First-principles data

monoclinic V$_{2}$O$_{3}$ by r2SCANh => calculated band gap 1.4 eV [measured: band gap 0.6 eV (at an unstated temperature)]
Cu3RuO4 (C2/m) by r2SCANh => calculated band gap 0.9 eV